MgThSe3 (Pnma) was studied in HSE06, where its calculated direct band gap equals 2.41 eV.

EuBeO2 (Cmce) was studied in PBE, where its mean atomic volume equals 12 A^3/atom.

barium titanium sulfide (P6_3mc) was studied in HSE06, where its calculated direct band gap equals 0.63 eV. In experiments on BaTiS3 (hexagonal room-temperature phase, P63cm), the band gap is 0.3 eV (300 K, scanning tunnelling spectroscopy).

Within r2SCAN, UPS (I4mm) is found to have a calculated bandgap of 0.0 eV. Experiment gives UPS (P4/nmm) a band gap of 0 eV (a metal, no gap).